Relaxed structures from a DFT study of B on La's site in LaAlO3 (R-3c)

They can include metastable forms and reference structures, such as a clean host or a free molecule. Learned potentials proposed many of the starting structures, and made any amorphous part.

A periodic cell (Al16BLa15O48, charge -1, atomic moments summing to 0.6 μB), relaxed in HSE06 with forces of up to 0.15 eV/Å left:
80
Lattice="-5.3688 3.0997 8.7405 -5.3688 -3.0997 -8.7405 0 -6.1993 8.7405" pbc="T T T"
B -6.567 -2.823 -5.863
Al -5.382 -6.155 -4.387
Al -2.728 -1.583 -4.402
Al -8.075 -1.546 -4.314
O -5.342 -4.656 -3.278
O -4.019 -2.172 -3.162
O -6.813 -2.236 -3.092
Al -5.38 -3.104 -2.242
O -3.987 -3.912 -1.158
La -2.714 -1.557 -1.163
La -5.322 -6.171 -1.134
O -6.684 -4.032 -1.117
La -8.058 -1.555 -1.055
O -5.403 -1.658 -0.936
Al -2.68 -4.633 -0.005
Al -5.324 -9.244 0.059
O -5.095 -7.561 0.828
O -2.519 -2.887 0.866
O -7.954 -3.038 1.002
O -9.315 -0.764 1.014
La -5.415 -3.095 1.071
O -6.781 -5.492 1.159
O -4.07 -5.135 1.199
O -6.683 -0.651 1.17
O -3.989 -0.663 1.176
O -1.283 -0.338 1.514
Al -5.323 -6.271 2.148
Al -2.706 -1.619 2.199
Al -8.099 -1.516 2.202
O -6.64 -7.542 3.019
O -4.059 -2.518 3.124
O -3.916 -6.892 3.209
O -9.362 -2.504 3.2
O -1.419 -2.543 3.22
O -6.7 -2.387 3.233
La -2.685 -4.684 3.29
La -8.079 -4.594 3.253
La -5.43 -0.016 3.285
O -5.586 -4.863 3.439
O -7.961 -0.083 3.386
O -2.583 -0.138 3.456
Al -5.387 -3.112 4.368
O -7.883 -6.068 5.192
O -5.202 -1.441 5.303
La -5.357 -6.281 5.439
O -2.579 -6.134 5.368
O -4.047 -3.875 5.45
La -8.165 -1.499 5.393
O -9.394 -3.834 5.5
La -2.591 -1.568 5.5
O -6.734 0.807 5.529
O -4.09 0.995 5.548
O -1.351 -3.782 5.573
O -6.736 -3.65 5.584
Al -8.048 -4.652 6.534
Al -2.704 -4.657 6.544
Al -5.385 0 6.562
O -9.4 -5.644 7.442
O -4.036 -5.564 7.544
O -6.692 -0.994 7.515
O -6.71 -5.508 7.556
La -5.428 -3.082 7.599
O -4.003 -0.746 7.603
O -1.375 -5.453 7.703
O -2.838 -3.148 7.71
O -8.157 -3.24 7.841
O -5.582 1.464 7.885
Al -5.376 -6.202 8.726
Al -2.704 -1.539 8.74
La -2.801 -4.567 9.717
O -5.331 -4.523 9.653
La -8.068 -4.694 9.893
O -6.753 -2.237 9.919
O -4.073 -2.162 9.894
La -5.356 0.058 9.898
Al -5.378 -3.09 10.922
O -3.954 -3.975 11.908
O -6.648 -4.021 11.957
O -5.398 -1.677 12.174
La -5.412 -3.075 14.206

A periodic cell (Al16BLa15O48, charge -2), relaxed in HSE06:
80
Lattice="-5.3688 3.0997 8.7405 -5.3688 -3.0997 -8.7405 0 -6.1993 8.7405" pbc="T T T"
Al -5.363 -3.1 -8.676
B -4.981 -2.879 -4.823
Al -5.378 -6.165 -4.388
Al -8.023 -1.577 -4.387
O -4.311 -2.484 -3.741
O -5.556 -4.79 -3.102
O -6.918 -2.401 -3.09
Al -5.449 -3.151 -2.154
O -3.865 -3.772 -1.315
O -5.186 -1.477 -1.296
La -5.389 -6.24 -1.082
La -8.102 -1.556 -1.075
La -2.663 -1.54 -1.066
O -6.572 -3.803 -0.85
O -4.166 -5.406 0.868
O -6.768 -0.891 0.873
O -1.455 -0.833 0.917
O -5.458 -7.701 1.023
O -9.399 -0.862 1.043
La -5.36 -3.097 1.144
O -2.809 -3.136 1.123
O -4.124 -0.847 1.146
O -6.849 -5.486 1.199
O -8.187 -3.177 1.175
Al -5.361 -6.24 2.187
Al -8.084 -1.527 2.19
Al -2.636 -1.525 2.21
O -3.811 -6.825 3.112
O -7.807 0.091 3.14
La -8.068 -4.662 3.242
O -5.252 -4.596 3.198
La -2.672 -4.621 3.244
O -1.335 -2.433 3.192
O -6.598 -2.271 3.177
La -5.324 -0.003 3.241
O -2.754 0.039 3.221
O -6.645 -6.832 3.45
O -3.947 -2.292 3.427
O -9.234 -2.354 3.45
Al -5.37 -3.103 4.367
O -1.456 -4.027 5.288
O -6.825 -3.935 5.283
O -4.215 0.764 5.292
La -5.42 -6.169 5.427
La -8.047 -1.609 5.428
La -2.649 -1.529 5.398
O -8.165 -6.257 5.537
O -5.501 -1.614 5.54
O -2.911 -6.344 5.564
O -9.508 -3.929 5.559
O -4.155 -3.943 5.566
O -6.949 0.667 5.584
Al -8.054 -4.651 6.551
Al -2.7 -4.668 6.561
Al -5.389 -0.009 6.561
O -6.587 -5.365 7.531
O -1.255 -5.412 7.542
O -2.544 -3.025 7.532
O -3.881 -0.717 7.506
O -7.928 -3.039 7.555
O -5.3 1.597 7.566
La -5.357 -3.089 7.661
O -9.293 -5.376 7.775
O -3.911 -5.322 7.859
O -6.555 -0.743 7.859
Al -5.354 -6.198 8.72
Al -2.689 -1.556 8.735
Al -8.043 -1.542 8.722
O -4.157 -2.391 9.625
La -8.117 -4.694 9.849
O -5.528 -4.722 9.924
La -2.587 -4.695 9.917
La -5.358 0.1 9.915
O -6.858 -2.408 9.95
Al -5.367 -3.1 10.917
O -3.898 -3.806 11.894
O -5.226 -1.494 11.921
O -6.54 -3.791 12.249
Al -7.991 -4.616 13.029
La -5.326 -3.075 14.233

A periodic cell (Al16BLa15O48, charge +1, atomic moments summing to 0.9 μB), relaxed in HSE06 with forces of up to 0.17 eV/Å left:
80
Lattice="-5.3688 3.0997 8.7405 -5.3688 -3.0997 -8.7405 0 -6.1993 8.7405" pbc="T T T"
Al -5.378 -6.162 -4.382
Al -2.728 -1.584 -4.397
Al -8.098 -1.532 -4.264
O -5.391 -4.644 -3.298
O -4.049 -2.174 -3.201
O -6.836 -2.254 -3.074
Al -5.372 -3.107 -2.249
O -3.954 -3.915 -1.203
La -2.729 -1.572 -1.177
La -5.315 -6.142 -1.137
O -6.646 -4.004 -1.061
La -8.003 -1.576 -1.101
O -5.364 -1.645 -0.942
Al -5.351 -9.191 0.011
Al -2.677 -4.631 -0.003
Al -5.377 -0.003 -0.008
O -5.108 -7.557 0.83
O -2.558 -2.894 0.863
O -8.047 -2.989 0.987
La -5.397 -3.095 1.064
O -6.752 -0.655 1.114
O -6.819 -5.484 1.209
O -4.095 -5.133 1.157
O -9.421 -0.738 1.182
O -3.995 -0.664 1.235
O -1.232 -0.318 1.583
Al -5.289 -6.248 2.132
Al -2.728 -1.685 2.214
Al -8.03 -1.564 2.251
B -1.446 0.37 2.754
O -6.556 -7.627 3.078
O -3.869 -6.9 3.162
O -4.02 -2.541 3.184
O -1.373 -2.539 3.176
O -6.644 -2.4 3.175
La -2.683 -4.694 3.311
La -8.069 -4.609 3.28
O -9.314 -2.499 3.263
La -5.417 -0.01 3.295
O -5.557 -4.891 3.449
O -7.956 -0.091 3.377
O -2.536 -0.158 3.474
Al -5.389 -3.123 4.369
O -7.905 -6.078 5.223
O -5.247 -1.45 5.308
O -2.612 -6.143 5.377
La -8.159 -1.505 5.415
La -5.335 -6.259 5.465
O -4.088 -3.886 5.5
O -1.382 -3.802 5.525
O -6.785 -3.649 5.531
La -2.615 -1.616 5.542
O -4.126 0.99 5.516
O -9.445 -3.863 5.566
O -6.761 0.799 5.583
Al -8.044 -4.654 6.546
Al -2.703 -4.665 6.535
Al -5.375 -0.011 6.566
O -9.331 -5.678 7.539
O -6.659 -5.487 7.524
O -3.956 -0.746 7.549
O -3.998 -5.545 7.602
La -5.447 -3.091 7.569
O -6.64 -0.974 7.591
O -1.356 -5.462 7.681
O -2.782 -3.125 7.682
O -8.119 -3.226 7.833
O -5.502 1.482 7.959
Al -2.706 -1.516 8.737
La -2.872 -4.494 9.638
O -5.361 -4.538 9.68
O -4.096 -2.193 9.838
La -8.022 -4.634 9.876
La -5.386 -0.03 9.905
O -6.787 -2.258 9.969
Al -5.37 -3.1 10.94
O -3.877 -3.981 11.875
O -6.594 -4.03 12.021
O -5.347 -1.679 12.165
La -5.419 -3.059 14.211

A periodic cell (Al16BLa15O48, charge +2), relaxed in HSE06 with forces of up to 0.11 eV/Å left:
80
Lattice="-5.3688 3.0997 8.7405 -5.3688 -3.0997 -8.7405 0 -6.1993 8.7405" pbc="T T T"
B -4.708 -4.353 -5.008
Al -2.797 -1.643 -4.333
O -4.983 -4.509 -3.535
O -6.809 -2.349 -3.231
O -4.077 -1.983 -3.085
Al -5.353 -3.011 -2.256
La -5.366 -6.157 -1.168
O -6.607 -4.05 -1.232
O -3.962 -3.723 -1.076
La -8.049 -1.549 -1.122
La -2.727 -1.53 -1.098
O -5.592 -1.548 -1.009
Al -2.675 -4.633 -0.003
O -6.72 -5.699 0.91
O -9.452 -1.097 0.895
O -1.447 -0.552 0.911
La -5.319 -3.028 1.044
O -4.088 -5.295 1.097
O -7.772 -3.168 1.126
O -4.092 -0.903 1.082
O -2.433 -3.068 1.188
O -6.83 -0.553 1.2
O -4.779 -7.676 2.08
Al -8.081 -1.579 2.128
Al -5.512 -6.001 2.202
Al -2.523 -1.397 2.174
O -4.097 -6.96 3.195
La -2.783 -4.639 3.243
O -5.49 -4.475 3.154
O -0.761 -1.774 3.225
La -5.291 0.02 3.244
O -2.84 0.127 3.185
O -6.821 -6.71 3.345
La -8.079 -4.677 3.304
O -9.344 -2.548 3.304
O -3.758 -2.368 3.349
O -6.645 -2.062 3.33
O -8.954 -0.326 3.44
Al -8.028 -7.725 4.345
Al -5.351 -3.069 4.368
O -2.508 -6.145 5.316
O -6.831 0.541 5.323
O -4.162 -4.073 5.412
O -6.832 -3.817 5.403
O -1.491 -3.571 5.393
La -2.681 -1.406 5.428
O -4.114 0.817 5.405
La -5.486 -6.212 5.5
O -9.571 -4.061 5.472
La -7.908 -1.605 5.535
O -5.216 -1.614 5.528
O -8.079 -6.228 5.594
Al -2.717 -4.613 6.503
Al -5.368 -0.026 6.519
Al -8.112 -4.652 6.572
O -5.577 1.571 7.455
O -3.952 -5.571 7.611
O -6.657 -5.287 7.649
O -1.227 -5.181 7.63
O -8.206 -3.07 7.598
La -5.334 -3.108 7.621
O -2.918 -3.074 7.587
O -6.638 -0.875 7.643
O -3.946 -0.594 7.677
O -9.401 -5.409 7.838
Al -5.379 2.92 8.626
Al -5.371 -6.184 8.743
Al -2.667 -1.565 8.698
La -7.987 -4.613 9.746
La -2.72 -4.663 9.81
O -5.185 -4.632 9.798
O -6.766 -2.472 9.77
La -5.361 -0.047 9.778
O -4.062 -2.184 9.871
Al -5.402 -3.108 10.886
O -6.821 -4.203 11.901
O -5.692 -1.567 11.987
O -4.101 -3.711 12.082
Al -5.423 -0.158 13.106
La -5.4 -3.197 14.142

A periodic cell (Al16BLa15O48, charge +1, atomic moments summing to 0.9 μB), relaxed in HSE06:
80
Lattice="-5.3688 3.0997 8.7405 -5.3688 -3.0997 -8.7405 0 -6.1993 8.7405" pbc="T T T"
Al -2.725 -1.582 -4.394
Al -8.09 -1.523 -4.25
O -5.389 -4.537 -3.44
O -4.033 -2.151 -3.165
O -6.794 -2.188 -3.075
Al -5.375 -3.024 -2.191
O -6.648 -4.068 -1.175
O -4.002 -3.984 -1.25
La -2.704 -1.542 -1.161
La -5.291 -6.224 -1.065
La -8.063 -1.534 -1.031
O -5.361 -1.671 -0.893
Al -5.369 -0.01 0.001
O -5.082 -7.572 0.847
O -2.558 -2.899 0.849
O -7.941 -3.053 0.987
O -9.29 -0.752 1.016
La -5.421 -3.105 1.101
O -6.778 -5.513 1.167
O -4.071 -5.139 1.176
O -6.652 -0.677 1.191
O -3.929 -0.63 1.201
O -1.203 -0.347 1.61
Al -5.288 -6.263 2.141
Al -2.721 -1.681 2.203
Al -8.092 -1.516 2.209
B -1.436 0.36 2.764
O -6.566 -7.621 3.063
O -4.065 -2.508 3.143
O -3.896 -6.893 3.204
La -8.068 -4.592 3.242
O -1.399 -2.563 3.196
O -9.382 -2.492 3.186
O -6.711 -2.411 3.241
La -2.687 -4.71 3.285
La -5.424 -0.003 3.279
O -5.568 -4.875 3.433
O -7.954 -0.087 3.4
O -2.52 -0.162 3.491
Al -5.389 -3.124 4.371
O -7.926 -6.041 5.2
O -5.247 -1.444 5.313
O -2.571 -6.114 5.377
O -4.025 -3.855 5.447
La -8.065 -1.511 5.406
La -5.353 -6.234 5.461
O -9.398 -3.719 5.535
La -2.692 -1.609 5.55
O -6.718 -3.684 5.588
O -1.309 -3.731 5.598
O -6.738 0.82 5.553
O -4.09 0.973 5.557
Al -8.048 -4.642 6.543
Al -2.692 -4.648 6.54
Al -5.388 0.005 6.578
O -9.413 -5.615 7.436
O -6.687 -0.978 7.538
O -6.714 -5.542 7.565
O -4.041 -5.54 7.554
La -5.453 -3.086 7.613
O -3.993 -0.749 7.599
O -1.387 -5.46 7.74
O -2.833 -3.132 7.691
O -8.108 -3.254 7.865
O -5.566 1.475 7.902
Al -8.046 -1.543 8.73
Al -2.694 -1.54 8.732
Al -10.658 -6.139 8.794
La -2.865 -4.513 9.646
O -5.349 -4.53 9.666
La -8.034 -4.707 9.91
O -6.742 -2.223 9.943
O -4.064 -2.188 9.887
La -5.351 0.016 9.867
Al -5.37 -3.098 10.937
O -3.904 -4.014 11.897
O -6.626 -4.021 11.981
O -5.354 -1.705 12.199
Al -5.378 -0.036 13.052
La -5.424 -3.102 14.224

A periodic cell (Al16BLa15O48, charge +2), relaxed in DD-RSH-CAM with forces of up to 0.15 eV/Å left:
80
Lattice="-5.3688 3.0997 8.7405 -5.3688 -3.0997 -8.7405 0 -6.1993 8.7405" pbc="T T T"
B -4.704 -4.377 -5.011
Al -2.792 -1.622 -4.316
O -4.981 -4.514 -3.544
O -6.816 -2.35 -3.228
O -4.074 -1.988 -3.088
Al -5.352 -3.006 -2.262
La -5.368 -6.157 -1.172
O -6.603 -4.042 -1.231
O -3.962 -3.717 -1.079
La -8.05 -1.552 -1.122
La -2.731 -1.526 -1.099
O -5.587 -1.541 -1.01
Al -2.679 -4.633 -0.008
O -6.713 -5.697 0.913
O -9.455 -1.104 0.888
O -1.446 -0.556 0.911
La -5.316 -3.029 1.043
O -4.083 -5.286 1.103
O -7.775 -3.176 1.127
O -4.094 -0.893 1.082
O -2.44 -3.058 1.178
O -6.833 -0.562 1.197
O -4.748 -7.636 2.117
Al -8.086 -1.582 2.125
Al -5.515 -5.994 2.208
Al -2.528 -1.392 2.167
O -4.08 -6.934 3.227
La -2.782 -4.63 3.238
O -5.486 -4.474 3.156
O -0.752 -1.791 3.227
La -5.295 0.019 3.247
O -2.84 0.122 3.185
O -6.822 -6.708 3.349
La -8.078 -4.68 3.305
O -9.346 -2.562 3.309
O -3.762 -2.366 3.342
O -6.646 -2.07 3.327
O -8.961 -0.352 3.426
Al -8.024 -7.729 4.341
Al -5.355 -3.07 4.369
O -2.509 -6.142 5.333
O -6.837 0.545 5.329
O -4.159 -4.07 5.408
O -6.834 -3.817 5.405
O -1.488 -3.579 5.385
La -2.685 -1.409 5.422
O -4.118 0.818 5.399
La -5.485 -6.218 5.494
O -9.573 -4.069 5.473
La -7.911 -1.598 5.53
O -5.224 -1.612 5.522
O -8.079 -6.229 5.599
Al -2.717 -4.612 6.503
Al -5.367 -0.027 6.519
Al -8.112 -4.654 6.574
O -5.577 1.571 7.449
O -3.955 -5.558 7.616
O -1.235 -5.183 7.63
O -8.212 -3.073 7.598
La -5.332 -3.106 7.617
O -2.904 -3.072 7.584
O -6.638 -0.876 7.643
O -6.658 -5.289 7.651
O -3.947 -0.597 7.672
O -9.409 -5.412 7.844
Al -5.383 2.91 8.62
Al -5.371 -6.18 8.743
Al -2.667 -1.564 8.695
La -7.976 -4.608 9.744
La -2.718 -4.665 9.805
O -5.193 -4.633 9.806
O -6.766 -2.466 9.771
La -5.368 -0.044 9.782
O -4.061 -2.191 9.863
Al -5.398 -3.105 10.881
O -6.827 -4.202 11.915
O -5.688 -1.573 11.984
O -4.105 -3.713 12.077
Al -5.422 -0.169 13.103
La -5.4 -3.197 14.14

A periodic cell (Al16BLa15O48, charge +1, atomic moments summing to 0.9 μB), relaxed in DD-RSH-CAM with forces of up to 0.12 eV/Å left:
80
Lattice="-5.3688 3.0997 8.7405 -5.3688 -3.0997 -8.7405 0 -6.1993 8.7405" pbc="T T T"
Al -2.728 -1.582 -4.392
Al -8.091 -1.524 -4.244
O -5.387 -4.521 -3.456
O -4.028 -2.145 -3.155
O -6.788 -2.178 -3.072
Al -5.375 -3.008 -2.174
O -4.005 -3.988 -1.256
O -6.653 -4.069 -1.184
La -2.701 -1.538 -1.16
La -5.294 -6.224 -1.062
La -8.063 -1.535 -1.029
O -5.362 -1.671 -0.883
Al -5.371 -0.01 0.002
O -5.082 -7.571 0.843
O -2.566 -2.899 0.851
O -7.941 -3.054 0.98
O -9.29 -0.748 1.02
La -5.423 -3.11 1.106
O -6.772 -5.512 1.162
O -4.065 -5.146 1.17
O -6.657 -0.667 1.19
O -3.934 -0.631 1.21
O -1.218 -0.337 1.609
Al -5.281 -6.265 2.136
Al -2.721 -1.686 2.205
Al -8.098 -1.518 2.213
B -1.448 0.361 2.761
O -6.58 -7.626 3.054
O -3.896 -6.899 3.201
La -8.064 -4.592 3.239
O -1.396 -2.573 3.187
O -9.376 -2.507 3.183
O -4.059 -2.504 3.152
O -6.704 -2.415 3.236
La -2.688 -4.711 3.285
La -5.421 -0.005 3.281
O -5.559 -4.876 3.426
O -7.95 -0.091 3.406
O -2.511 -0.167 3.496
Al -5.387 -3.123 4.373
O -7.935 -6.044 5.198
O -5.257 -1.448 5.319
O -2.569 -6.106 5.374
La -8.054 -1.513 5.41
La -5.353 -6.235 5.46
O -4.029 -3.853 5.454
O -9.405 -3.71 5.537
O -6.717 -3.692 5.584
O -1.31 -3.718 5.595
La -2.702 -1.612 5.555
O -6.731 0.826 5.553
O -4.082 0.963 5.563
Al -8.049 -4.642 6.54
Al -2.691 -4.646 6.538
Al -5.388 0.005 6.579
O -9.404 -5.609 7.443
O -6.689 -0.969 7.54
O -6.709 -5.54 7.562
O -4.04 -5.541 7.559
La -5.457 -3.086 7.615
O -4.003 -0.758 7.603
O -1.383 -5.458 7.737
O -2.835 -3.134 7.692
O -8.101 -3.248 7.854
O -5.556 1.48 7.905
Al -8.048 -1.539 8.727
Al -2.691 -1.538 8.729
Al -10.653 -6.134 8.795
La -2.867 -4.512 9.644
O -5.35 -4.528 9.667
La -8.039 -4.705 9.905
O -6.739 -2.22 9.936
O -4.056 -2.193 9.891
La -5.351 0.018 9.868
Al -5.372 -3.099 10.936
O -3.913 -4.027 11.904
O -6.63 -4.023 11.973
O -5.357 -1.715 12.198
Al -5.377 -0.053 13.036
La -5.424 -3.105 14.23

A periodic cell (Al16BLa15O48), relaxed in DD-RSH-CAM with forces of up to 0.13 eV/Å left:
80
Lattice="-5.3688 3.0997 8.7405 -5.3688 -3.0997 -8.7405 0 -6.1993 8.7405" pbc="T T T"
Al -5.378 -6.153 -4.385
Al -2.723 -1.583 -4.399
Al -8.097 -1.53 -4.245
O -5.381 -4.633 -3.303
O -4.018 -2.178 -3.174
O -6.807 -2.223 -3.081
Al -5.376 -3.101 -2.241
O -3.98 -3.93 -1.179
La -2.71 -1.562 -1.164
La -5.299 -6.164 -1.137
O -6.68 -4.017 -1.097
La -8.051 -1.548 -1.037
O -5.368 -1.655 -0.929
Al -5.369 -0.006 -0.009
O -5.084 -7.556 0.826
O -2.524 -2.894 0.869
O -7.968 -3.042 1.008
O -9.29 -0.737 1.019
La -5.425 -3.101 1.071
O -6.786 -5.508 1.18
O -4.061 -5.133 1.182
O -6.654 -0.67 1.176
O -3.933 -0.64 1.196
O -1.216 -0.338 1.614
Al -5.28 -6.252 2.123
Al -2.728 -1.684 2.21
Al -8.095 -1.515 2.208
B -1.45 0.358 2.763
O -6.576 -7.633 3.06
O -4.065 -2.514 3.137
O -3.892 -6.901 3.189
O -1.417 -2.553 3.219
O -9.367 -2.486 3.202
O -6.701 -2.402 3.237
La -2.678 -4.703 3.297
La -8.075 -4.581 3.262
La -5.432 -0.015 3.294
O -5.565 -4.885 3.438
O -7.94 -0.079 3.386
O -2.533 -0.159 3.482
Al -5.386 -3.114 4.374
O -7.895 -6.064 5.202
O -5.223 -1.445 5.315
O -2.596 -6.139 5.378
La -8.156 -1.503 5.396
La -5.35 -6.266 5.459
O -4.033 -3.866 5.451
O -9.384 -3.802 5.511
O -6.732 0.815 5.544
O -1.335 -3.809 5.575
O -6.721 -3.676 5.582
La -2.608 -1.609 5.555
O -4.089 0.981 5.563
Al -2.7 -4.663 6.536
Al -8.042 -4.65 6.537
Al -5.386 0.001 6.57
O -9.394 -5.626 7.441
O -6.688 -0.974 7.531
O -6.705 -5.522 7.563
O -4.039 -5.535 7.559
La -5.45 -3.068 7.59
O -4.003 -0.749 7.608
O -1.388 -5.472 7.734
O -2.817 -3.128 7.686
O -8.122 -3.238 7.842
O -5.562 1.474 7.913
Al -8.041 -1.532 8.734
Al -2.701 -1.526 8.745
Al -10.653 -6.124 8.781
La -2.856 -4.507 9.638
O -5.34 -4.525 9.663
La -8.041 -4.696 9.892
O -6.743 -2.228 9.928
O -4.063 -2.192 9.882
La -5.349 0.031 9.893
Al -5.372 -3.092 10.931
O -3.906 -4.011 11.904
O -6.624 -4.015 11.975
O -5.365 -1.683 12.173
La -5.423 -3.072 14.212

A periodic cell (Al16BLa15O48, charge -1, atomic moments summing to 0.6 μB), relaxed in DD-RSH-CAM:
80
Lattice="-5.3688 3.0997 8.7405 -5.3688 -3.0997 -8.7405 0 -6.1993 8.7405" pbc="T T T"
B -6.583 -2.816 -5.868
Al -5.381 -6.155 -4.387
Al -2.727 -1.582 -4.404
O -5.342 -4.659 -3.271
O -4.009 -2.176 -3.158
O -6.805 -2.232 -3.092
Al -5.378 -3.103 -2.244
O -3.987 -3.914 -1.158
La -2.711 -1.552 -1.161
La -5.321 -6.169 -1.134
O -6.695 -4.026 -1.122
La -8.056 -1.552 -1.056
O -5.399 -1.659 -0.937
Al -2.678 -4.632 -0.007
Al -5.324 -9.24 0.061
O -5.094 -7.563 0.83
O -2.522 -2.884 0.873
O -7.959 -3.038 0.996
O -9.315 -0.761 1.016
La -5.414 -3.1 1.072
O -6.777 -5.488 1.153
O -4.061 -5.14 1.193
O -3.995 -0.661 1.181
O -6.683 -0.649 1.164
O -1.295 -0.327 1.514
Al -5.321 -6.271 2.144
Al -2.708 -1.617 2.202
Al -8.1 -1.515 2.202
O -6.654 -7.537 3.017
O -4.055 -2.51 3.133
O -3.915 -6.896 3.207
O -9.357 -2.507 3.202
O -1.417 -2.545 3.22
O -6.698 -2.389 3.229
La -2.685 -4.689 3.29
La -8.076 -4.595 3.25
La -5.43 -0.012 3.285
O -5.575 -4.863 3.434
O -7.951 -0.084 3.386
O -2.578 -0.137 3.457
Al -5.386 -3.109 4.37
Al -2.711 1.552 4.43
O -7.892 -6.075 5.194
O -5.215 -1.443 5.307
La -5.358 -6.282 5.44
O -2.585 -6.134 5.367
La -8.163 -1.504 5.396
O -4.045 -3.872 5.45
O -9.391 -3.834 5.502
La -2.591 -1.572 5.501
O -6.73 0.811 5.529
O -1.35 -3.785 5.572
O -6.733 -3.662 5.58
O -4.081 0.981 5.557
Al -8.047 -4.653 6.534
Al -2.704 -4.657 6.543
Al -5.387 -0.003 6.561
O -9.392 -5.639 7.449
O -4.039 -5.561 7.545
O -6.698 -0.984 7.515
O -6.704 -5.509 7.552
La -5.428 -3.075 7.596
O -4.014 -0.752 7.607
O -1.377 -5.454 7.702
O -2.837 -3.148 7.709
O -8.145 -3.238 7.837
O -5.576 1.465 7.892
Al -5.376 -6.202 8.724
Al -2.707 -1.54 8.739
La -2.809 -4.564 9.714
O -5.336 -4.52 9.651
La -8.065 -4.694 9.889
O -6.746 -2.227 9.914
O -4.068 -2.169 9.897
La -5.359 0.05 9.897
Al -5.38 -3.09 10.923
O -6.654 -4.019 11.95
O -3.966 -3.988 11.914
O -5.396 -1.68 12.173
La -5.412 -3.079 14.207

A periodic cell (Al16BLa15O48, charge -2), relaxed in DD-RSH-CAM:
80
Lattice="-5.3688 3.0997 8.7405 -5.3688 -3.0997 -8.7405 0 -6.1993 8.7405" pbc="T T T"
Al -5.364 -3.1 -8.675
B -4.972 -2.874 -4.811
Al -5.377 -6.163 -4.388
Al -8.021 -1.578 -4.387
O -4.309 -2.485 -3.737
O -5.555 -4.789 -3.101
O -6.915 -2.4 -3.091
Al -5.454 -3.153 -2.148
O -3.87 -3.769 -1.311
O -5.185 -1.48 -1.295
La -5.392 -6.241 -1.084
La -8.103 -1.559 -1.077
La -2.664 -1.541 -1.069
O -6.577 -3.804 -0.853
O -4.163 -5.41 0.865
O -6.767 -0.893 0.87
O -1.456 -0.837 0.916
O -5.463 -7.702 1.018
O -9.397 -0.863 1.036
La -5.36 -3.097 1.143
O -2.809 -3.139 1.125
O -4.124 -0.844 1.145
O -6.846 -5.483 1.195
O -8.185 -3.179 1.174
Al -5.362 -6.242 2.186
Al -8.084 -1.527 2.189
Al -2.634 -1.525 2.212
O -3.815 -6.826 3.109
O -7.806 0.091 3.135
La -8.07 -4.663 3.241
O -5.249 -4.592 3.197
La -2.671 -4.619 3.244
O -1.335 -2.437 3.194
O -6.596 -2.272 3.178
La -5.322 -0.003 3.241
O -2.755 0.041 3.219
O -6.651 -6.825 3.447
O -9.232 -2.359 3.448
O -3.945 -2.288 3.429
Al -5.369 -3.102 4.366
O -1.459 -4.021 5.293
O -6.826 -3.939 5.282
O -4.21 0.753 5.297
La -5.421 -6.168 5.429
La -8.046 -1.609 5.43
La -2.646 -1.527 5.4
O -8.168 -6.26 5.539
O -5.504 -1.618 5.543
O -2.911 -6.341 5.556
O -9.509 -3.928 5.559
O -4.157 -3.941 5.566
O -6.944 0.67 5.576
Al -8.054 -4.651 6.551
Al -2.701 -4.666 6.561
Al -5.388 -0.011 6.562
O -6.586 -5.367 7.531
O -1.257 -5.414 7.54
O -2.549 -3.026 7.538
O -3.888 -0.723 7.514
O -7.926 -3.035 7.552
O -5.298 1.6 7.564
La -5.355 -3.09 7.666
O -9.29 -5.37 7.775
O -3.911 -5.326 7.853
O -6.561 -0.736 7.855
Al -5.354 -6.199 8.72
Al -2.689 -1.557 8.737
Al -8.043 -1.541 8.722
O -4.153 -2.393 9.635
La -8.117 -4.693 9.85
O -5.526 -4.722 9.923
La -2.589 -4.695 9.919
O -6.854 -2.404 9.947
La -5.358 0.1 9.917
Al -5.367 -3.1 10.918
O -3.903 -3.81 11.9
O -5.228 -1.495 11.925
O -6.544 -3.79 12.242
Al -7.987 -4.613 13.024
La -5.325 -3.075 14.231

A periodic cell (Al16BLa15O48, charge +1, atomic moments summing to 0.9 μB), relaxed in DD-RSH-CAM:
80
Lattice="-5.3688 3.0997 8.7405 -5.3688 -3.0997 -8.7405 0 -6.1993 8.7405" pbc="T T T"
Al -5.376 -6.159 -4.383
Al -2.722 -1.591 -4.397
Al -8.1 -1.534 -4.267
O -5.394 -4.649 -3.288
O -4.035 -2.179 -3.193
O -6.828 -2.247 -3.078
Al -5.369 -3.106 -2.253
O -3.958 -3.917 -1.198
La -2.718 -1.57 -1.172
La -5.319 -6.135 -1.137
O -6.655 -3.993 -1.064
La -7.998 -1.578 -1.11
O -5.364 -1.643 -0.945
Al -5.362 -9.177 -0.005
Al -2.676 -4.63 -0.002
O -5.117 -7.553 0.824
O -2.565 -2.898 0.872
O -8.06 -2.971 0.979
La -5.395 -3.099 1.058
O -6.774 -0.646 1.104
O -6.817 -5.469 1.205
O -4.085 -5.139 1.156
O -9.431 -0.717 1.22
O -4.009 -0.672 1.244
O -1.241 -0.308 1.579
Al -5.285 -6.25 2.125
Al -2.732 -1.692 2.218
Al -8.012 -1.569 2.27
B -1.46 0.368 2.749
O -6.575 -7.632 3.069
O -3.869 -6.916 3.157
O -4.012 -2.541 3.198
O -1.366 -2.542 3.168
O -6.629 -2.416 3.162
La -2.678 -4.701 3.316
La -8.068 -4.61 3.276
O -9.303 -2.499 3.271
La -5.415 0 3.296
O -5.546 -4.902 3.446
O -7.919 -0.103 3.401
O -2.528 -0.164 3.469
Al -5.389 -3.124 4.371
O -7.919 -6.085 5.221
O -5.268 -1.452 5.31
O -2.622 -6.142 5.376
La -8.157 -1.508 5.422
La -5.333 -6.264 5.462
O -4.095 -3.886 5.506
O -1.389 -3.804 5.517
O -6.789 -3.661 5.521
La -2.617 -1.618 5.539
O -4.116 0.973 5.515
O -9.451 -3.865 5.577
O -6.75 0.815 5.597
Al -8.046 -4.657 6.546
Al -2.706 -4.663 6.532
Al -5.377 -0.011 6.569
O -6.652 -5.483 7.51
O -3.959 -0.752 7.545
O -9.323 -5.683 7.558
O -3.997 -5.544 7.607
La -5.448 -3.084 7.565
O -6.645 -0.966 7.593
O -1.357 -5.456 7.669
O -2.778 -3.123 7.681
O -8.108 -3.223 7.828
O -5.497 1.488 7.972
Al -5.384 -6.201 8.729
Al -2.709 -1.508 8.738
La -2.874 -4.486 9.636
O -5.363 -4.533 9.673
O -4.092 -2.197 9.84
La -8.018 -4.62 9.874
La -5.384 -0.04 9.896
O -6.782 -2.255 9.968
Al -5.37 -3.099 10.94
O -3.885 -3.994 11.876
O -6.596 -4.023 12.016
O -5.342 -1.682 12.165
La -5.42 -3.066 14.208
